First-principles data

According to PBE+U, Mn3O12TlV4 (space group Im-3, no. 204) has a net moment of 0.90 μB/atom.

According to SevenNet-l3i5 (machine-learned potential), MgZnGe2O6 (space group R3) (-2.4% uniaxial strain along [11-20]) has an energy relative to the unstrained cell of 4.477 meV/atom and a uniaxial stress, positive in tension of -5.778 GPa.

According to PBE+D3(BJ), AgAlS2 (space group P3m1) (+2% uniaxial strain along [1-100]) has a mean electron mass of 0.19 m_e.

At the RPBE level, CCa3Te (space group Pm-3m, no. 221) (-1.5% uniaxial strain along [001]) shows a volume of 26.1 Å³/atom.

At the GGA-PBE level, CuPt-ordered GaP0.5As0.5 (remark: without LO-TO splitting) shows a top optical phonon of 338 cm-1.

According to HSE, Pb2Se2SnTe (space group P3m1, no. 156) has a theoretical band gap of 0.44 eV.

According to r²SCAN+rVV10, AsBGaN (space group P3m1, no. 156) (on the lattice of GaBNP) has a mean distance to the nearest neighbour of 2.030 Å and a mean distance from the As site to its 9 nearest neighbours of 2.687 Å.

According to PBE0, Al2BNP2 (space group P3m1, no. 156) (remark: doubtful: the step to a band edge, which was taken from another method's bands, may not hold here) has a theoretical smallest direct gap of 1.557 eV.

According to PET-OMat-S (machine-learned potential), CoMn3Te4 (space group P-3m1, no. 164) (remark: not the ground state) has an energy of formation of -0.11 eV/atom.

According to GGA-PBEsol, O6Sr2TaTi (space group P4/mmm, no. 123) has a volume of 12.5 Å³/atom.

At the GGA-PBEsol level, BRuZr (space group P-62m, no. 189) shows a density of 8.649 g/cm³, a mean distance to the nearest neighbour of 2.404 Å, a lattice constant a of 6.507 Å, a lattice constant c of 3.190 Å and a mean distance from the Zr site to its 11 nearest neighbours of 2.689 Å.

At the PBE+D3(BJ) level, AsBiF2N2 (space group C2/c, no. 15) (remark: doubtful: the k-points may have missed a band edge, or a crossing of bands) shows a mean electron mass of 0.80 m_e.

At the DFT-LDA level, BaHf2S6Sr (space group P-6m2, no. 187) (remark: doubtful: it includes the strain energy of another functional's geometry) shows an energy of formation of -1.85 eV/atom.

According to GGA-PBE, rock-salt AgCl (space group Fm-3m) has a density of 5.404 g/cm³, a mean distance to the nearest neighbour of 2.803 Å, a lattice constant a of 5.606 Å and a mean distance from the Cl site to its 6 nearest neighbours of 2.803 Å. In the lab, it shows a density of 5.56 g/cm³ (face centered cubic) and a = 5.54 Å.

According to GGA-PBEsol, La2NiO4 (space group Fmmm) has a largest spin moment on one atom of 1.153 μB. Measurements on La2NiO4 (P42/ncm) find an ordered moment of 1.7 μB (for Ni, roughly).

At the GGA-PBE level, MnRh6Ti (space group P6_3/mmc, no. 194) shows a lattice constant a of 5.430 Å and a lattice constant c of 8.761 Å.

According to GGA-PBE, ordered Ge0.125Si0.875 (space group R3, no. 146) (-1.5% biaxial strain in the (0001) plane, other dimensions held) has a theoretical band gap of 0.00 eV.

According to GGA-PBEsol, silicon has a lattice constant a of 5.433 Å, a density of 2.326 g/cm³ and a mean distance to the nearest neighbour of 2.353 Å. When it is measured, a = 5.43 Å (298 K) and the density is 2328 kg/m³ (diamond, 298 K).

At the vdW-DF-cx level, zirconium monosilicide (space group P6_3/mmc, no. 194) shows a volume of 24.2 Å³/atom. Measurements on ZrSi (Cmcm) find a volume of 17.49 Å³/atom (diffraction).

At the optB88-vdW level, 1T-platinum diselenide (space group P-3m1, no. 164) (-3% biaxial strain in the (0001) plane, other dimensions held) (remark: doubtful: it relaxed to a cell whose proportions differ from the given one's by over 8%) shows a density of states within about 0.2 eV of the Fermi level of 0.163 states/eV per atom, a mean Fermi velocity of 3.491 10⁵ m/s, an energy relative to the unstrained cell of 27.41 meV/atom and a mean in-plane stress, positive in tension of -7.008 GPa.

According to HSE06@PBE, AlBN2 (space group Cm, no. 8) (+1.6% biaxial strain in the (100) plane, other dimensions held) has a theoretical band gap of 4.12 eV.

At the HSE03 level, O6Sr2TiZr (space group P4/mmm, no. 123) (at 2 GPa) shows a theoretical smallest direct gap of 3.490 eV.

According to GGA-PBE, ordered Sn0.5Ge0.25Si0.25 (space group C2/m, no. 12) (+4.5% biaxial strain in the (100) plane) has an energy relative to the unstrained cell of 37.57 meV/atom and a mean in-plane stress, positive in tension of 4.311 GPa.

At the PET-OMat-S (machine-learned potential) level, AsBeLi (space group P4/nmm, no. 129) (-1% uniaxial strain along [100]) (remark: without LO-TO splitting) shows a top optical phonon of 554 cm-1.

According to GGA-PBEsol, CdPb4Se5 (space group I-4m2, no. 119) has a mean electron mass of 0.56 m_e.

According to GGA-PBEsol, Cd2S3Zn (space group C2, no. 5) (+1% biaxial strain in the (001) plane) has a mean electron mass of 0.13 m_e.

At the PBE+U level, Fe2Li2O6Te (space group C2/m, no. 12) shows a net moment of 0.00 μB/atom.

At the GGA-PBE level, AuI4Li3 (space group I4/mmm, no. 139) shows a volume of 28.0 Å³/atom.

At the PET-OMat-S (machine-learned potential) level, Hg3SeTe2 (space group P-3m1) shows an energy of formation of 0.00 eV/atom.

At the GGA-PBE level, PbRuO4 (space group Cmmm) (at 4 GPa) shows a density of states within about 0.4 eV of the Fermi level of 0.368 states/eV per atom and a largest spin moment on one atom of 1.340 μB.

At the GGA-PBE level, ordered Ge0.5Si0.5O2 (space group C2, no. 5) (C2 order with 38% unlike pairs) shows an energy of formation of -2.21 eV/atom.

According to GGA-PBEsol, a nanosheet of MoSeTe (on the lattice of SnTeSe) has a theoretical band gap of 0.00 eV.